First-principles data

compound & symmetry & system & theory & remark & volume [Å³/atom] & observed \\
\hline
Ti2Cl3Br3 & Amm2 & +3% biaxial strain in the (010) plane & rev-vdW-DF2 & - & 27.0 & - \\
PbNiC2O6 & R-3m & at 5 GPa & HSE06 hybrid DFT & - & 11.1 & - \\
WCrPt2 & Cmmm, orthorhombic & - & rSCAN & not the ground state & 15.0 & - \\
FeGe2 & I4/mcm, tetragonal & uniaxial [001] strain of -1.5% & DFT (PBEsol) & - & 13.6 & - \\
CoCuSb & F-43m, cubic & - & r2SCAN meta-GGA & - & 16.7 & - \\
CsInSe & P4/nmm, tetragonal & - & DFT (PBEsol) & - & 36.4 & - \\
NiSi2 & Fm-3m, cubic & +1.5% equibiaxial strain in (001) & r2SCAN meta-GGA & - & 13.1 & unstrained NiSi2 (Fm-3m): volume 13.17 Å³/atom (diffraction) \\
Mg2GeO4 & I-42d & +3% biaxial strain in the (001) plane & PET-MAD-S 1.6 (machine-learned potential) & - & 12.4 & unstrained Mg2GeO4 (Fd-3m): volume 10.01 Å³/atom (diffraction) \\
Zr2WSi2 & P4/mbm, tetragonal & +0.8% equibiaxial strain in (001) & MACE-MPA-0 (machine-learned potential) & - & 17.0 & - \\
K8NaLi3P4 & Imm2, orthorhombic & - & PET-MAD-S 1.6 (machine-learned potential) & - & 28.6 & - \\
Au5Cu3 & I4mm, tetragonal & at 8 GPa & r2SCAN meta-GGA & - & 14.7 & - \\
Rb2ZnSnTe4 & I-42m & - & r2SCAN meta-GGA & - & 36.0 & - \\
NbPtS2TeSe & P1 & - & r2SCAN+D3(BJ) & - & 21.9 & - \\
Pd7Ge & Fm-3m, cubic & +2.4% equibiaxial strain in (001) & DFT (PBEsol) & - & 14.7 & - \\
SrNiBr6 & R-3, rhombohedral & - & SCAN+rVV10 & - & 28.4 & - \\
Al5Sn3 & P4/mmm, tetragonal & - & optB88-vdW & - & 22.5 & - \\
Ti3Ga & I4/mmm & +2% biaxial strain in the (001) plane & DFT (PBEsol) & - & 16.0 & unstrained Ti3Ga (P63/mmc): volume 16.54 Å³/atom (diffraction) \\
Ti2Ag & Cmmm & - & DFT (PBEsol) & - & 16.4 & - \\
SrHgAs & P-6m2, hexagonal & - & DFT-LDA & - & 25.6 & - \\
SrTiP2O8 & P-3m1, trigonal & - & MACE-MPA-0+D3(BJ) (machine-learned potential) & - & 13.2 & SrTiP2O8 (C2/c): volume 12.90 Å³/atom (293 K, diffraction) \\
Hf4SnS7Se3 & P3m1, trigonal & uniaxial [11-20] strain of +0.8% & r2SCAN+D3(BJ) & - & 23.4 & - \\
cubic V3Si & - & - & TM & - & 12.8 & volume 13.03 Å³/atom (diffraction) \\
Cs2CuIrCl6 & Fm-3m, cubic & - & r2SCAN meta-GGA & - & 24.6 & - \\
Mg2Hg2SSe3 & R3m, rhombohedral & uniaxial [1-100] strain of -0.75% & DFT (PBEsol) & - & 26.6 & - \\